In experiments on Ag1 I1 O3 (Pca21), the volume is 15.94 Å³/atom (diffraction). With optB88-vdW, we obtain for Ag1 I1 O3 (space group Pca2_1) a volume of 15.6 Å³/atom.
Experiment gives LuFeO3 (Pnma) a volume of 10.94 Å³/atom (diffraction). Calculations on orthorhombic LuFeO3 with RPBE yield a volume of 11.5 Å³/atom.